Simulation summary

## WMoS4 (P-6m2), +0.75% isotropic strain within the (0001) plane
PBE+D3(BJ) results
cell volume per atom: 18 Å³/atom

## ZnSiO3 (zinc metasilicate) (C2/m)
vdW-DF2 results
cell volume per atom: 10 Å³/atom
observed: ZnSiO3 (C2/c): volume 11.05 Å³/atom (diffraction)

## TaNbN2 (I4_1/amd)
MACE-MPA-0 (machine-learned potential) results
cell volume per atom: 11 Å³/atom

## CuScO2 (copper scandium oxide) (P4/mmm)
PBE+D3(BJ) results
cell volume per atom: 10 Å³/atom
observed: CuScO2 (P63/mmc): volume 12.79 Å³/atom (300 K, diffraction)

## Ge2N2O (Cmc21)
PET-OMat-S (machine-learned potential) results
cell volume per atom: 14 Å³/atom
observed: volume 13.68 Å³/atom (diffraction)

## Hf2RuSiO8 (P-4m2), 1.5 GPa
DFT (PBE) results
cell volume per atom: 10 Å³/atom

## TiMoC2 (R-3m), uniaxial strain ε = +1.2% along [0001]
PET-MAD-S 1.6 (machine-learned potential) results
cell volume per atom: 10 Å³/atom

## SnSi3CGe3 (Cm), +0.5% isotropic strain within the (100) plane
DFT (PBEsol) results
cell volume per atom: 20 Å³/atom

## bilayer Ruddlesden-Popper Sr3Mo2O7, -2% isotropic strain within the (001) plane
RPBE results
cell volume per atom: 14 Å³/atom

## NaMg4LaSb4 (P2/m)
DFT (PBEsol) results
cell volume per atom: 29 Å³/atom

## zincblende silicon carbide, +2.25% isotropic strain within the (110) plane
DFT (PBE) results
cell volume per atom: 11 Å³/atom
observed: unstrained SiC (F-43m): volume 10.35 Å³/atom (diffraction)

## InS (indium monosulfide) (I4/mcm)
MACE-MPA-0 (machine-learned potential) results
cell volume per atom: 27 Å³/atom
observed: InS (Pnnm): volume 23.29 Å³/atom (diffraction)

## AgCl (P63mc)
DFT (PBEsol) results
cell volume per atom: 25 Å³/atom
observed: AgCl (Fm-3m): volume 21.33 Å³/atom (diffraction)

## As4P3Cl3 (Pc), +2.25% isotropic strain within the (001) plane
PET-OMAD-S+D3(BJ) (machine-learned potential) results
cell volume per atom: 22 Å³/atom

## Pb2HfTiO6 (P4mm), +1% isotropic strain within the (001) plane
DFT (PBE) results
cell volume per atom: 14 Å³/atom

## LiO (lithium peroxide) (P4_2/mmc)
DFT-LDA results
cell volume per atom: 10 Å³/atom
observed: LiO (P63/mmc): volume 8.47 Å³/atom (diffraction)

## Al3GaP4 (P-43m)
rSCAN results
cell volume per atom: 20 Å³/atom

## NbRuCuAl (Pmmm), +0.8% biaxial strain in the (001) plane
MACE-MPA-0 (machine-learned potential) results
remark: doubtful: it relaxed to a cell whose proportions differ from the given one's by over 8%
cell volume per atom: 15 Å³/atom

## Mo4S6SeTe (Pm)
GFN1-xTB (tight binding) results
remark: doubtful: it relaxed to a cell whose proportions differ from the given one's by over 8%
cell volume per atom: 18 Å³/atom

## B2 TiZn
DFT (PBEsol) results
cell volume per atom: 15 Å³/atom

## Zn3P2 (zinc phosphide) (P-3m1)
DFT (r2SCAN) results
cell volume per atom: 17 Å³/atom
observed: Zn3P2 (P42/nmc): volume 18.59 Å³/atom (diffraction)

## shandite-type Ni3Sn2S2 (R-3m), -1% biaxial strain in the (10-10) plane
PET-OMat-S (machine-learned potential) results
cell volume per atom: 16 Å³/atom
observed: unstrained Ni3Sn2S2 (R-3m): volume 16.25 Å³/atom (diffraction)

## rutile tin dioxide (P4_2/mnm), uniaxial strain ε = -3% along [001]
DFT (PBEsol) results
cell volume per atom: 12 Å³/atom
observed: unstrained SnO2 (P42/mnm): volume 11.92 Å³/atom (diffraction)

## Gd9Nb4As (P6_3/mmc)
PBE+U results
cell volume per atom: 28 Å³/atom

## TlSe-type InGaSe2 (I4/mcm), -4.5% biaxial strain in the (100) plane
DFT (r2SCAN) results
cell volume per atom: 25 Å³/atom

## Hf2Ti2CN3 (R-3m), +1.5% uniaxial strain along [0001]
DFT (PBE) results
cell volume per atom: 11 Å³/atom

## TaNbCr4 (F-43m), -2% biaxial strain in the (001) plane
SevenNet-l3i5 (machine-learned potential) results
cell volume per atom: 14 Å³/atom

## YNbO4 (yttrium niobate) (P2_1/c), +2.4% isotropic strain within the (001) plane
MACE-MPA-0 (machine-learned potential) results
cell volume per atom: 14 Å³/atom
observed: unstrained YNbO4 (C2/c): volume 12.36 Å³/atom (diffraction)

## C15 SrRh2
DFT (r2SCAN) results
cell volume per atom: 19 Å³/atom

## Zr2SiGeO8 (Pmmm), -1.5% biaxial strain in the (010) plane
DFT (PBEsol) results
cell volume per atom: 11 Å³/atom

## TiPO4 (titanium(III) phosphate) (Cmcm)
DFT (PBEsol) results
cell volume per atom: 11 Å³/atom
observed: volume 11.09 Å³/atom (diffraction)

## cesium silver antimony chloride double perovskite (Fm-3m), +2% isotropic strain within the (110) plane
PBEsol+D3(BJ) results
cell volume per atom: 29 Å³/atom
observed: unstrained Cs2AgSbCl6 (Fm-3m): volume 30.32 Å³/atom (213 K, diffraction)